With DFT (PBEsol), we obtain for Ni₃Pt₄Cu [P4/mmm] a lowest zone-center optical phonon frequency (negative if imaginary) of 55.42 1/cm.

With DD-r2SCANH, we obtain for quartz-type GeO₂ (uniaxial [0001] strain of -2%) a calculated band gap of 7.45 eV. Measurements on unstrained GeO2 (hexagonal, quartz type, P3121) find a band gap of 6.6 eV.

Calculations on CaCuOTe [P4/nmm] with DFT (r2SCAN) yield an atomic volume of 23.0 Å3/atom.

With PET-OMat-S (machine-learned potential), we obtain for FeAuSb₄ [P2/m] a bulk elastic modulus of 69 GPa.

Calculations on BaCuTiH₆ [F4̄3m] (cell parameters taken from SrCuTiH₆) with DFT (PBEsol) yield a net spin moment of 0.12 μB/atom.

With BEEF-vdW, we obtain for NaSrPbNbO₆ [F4̄3m] (remark: without LO-TO splitting) an ω_max(Γ) of 797 1/cm.

Calculations on TlCuF₃ [Pm3̄m] with sX-LDA yield a maximum local spin moment of 0.748 μB.

With PET-OMAD-S+D3(BJ) (machine-learned potential), we obtain for α-tetrathiafulvalene (C6H4S4) [P21/c] (+0.5% biaxial strain in the (001) plane) a strain energy of 0.055 meV/atom and a mean in-plane stress (negative in compression) of 0.140 GPa.

With DFT (PBEsol), we obtain for Heusler VCo₂Si a net spin moment of 0.68 μB/atom.

With DFT (r2SCAN), we obtain for Zn4CoIr7 [C2] a calculated band gap of 0.00 eV.

Calculations on AgPO₃ [R3̄] with hybrid DFT (HSE06) yield an electron effective mass m* of 0.43 m₀.

Calculations on YZn₂AlGa [Pma2] with DFT (PBEsol) yield an atomic volume of 17.7 Å3/atom.

With r2SCAN+rVV10, we obtain for WTe₃Se₈ [R3̄m] (remark: doubtful: the average over energy may be far from the value at the Fermi level itself, and can even change the other way) a density of states within about 0.4 eV of the Fermi energy of 0.353 states/eV per atom.

With HSE12, we obtain for Nb3Au [Pm-3n] a density of states within about 0.2 eV of the Fermi energy of 0.852 states/eV per atom.

With rVV10, we obtain for C₂H₂Cl₄ [P2₁/c] (under 0.5 GPa pressure) (remark: without LO-TO splitting) an ω_max(Γ) of 3030 1/cm.

With r2SCAN0, we obtain for InGaS₃ [R3m] a calculated smallest direct gap of 2.511 eV. Experimentally, InGaS3 (P61) has a band gap of 2.73 eV (imaging spectroscopic ellipsometry).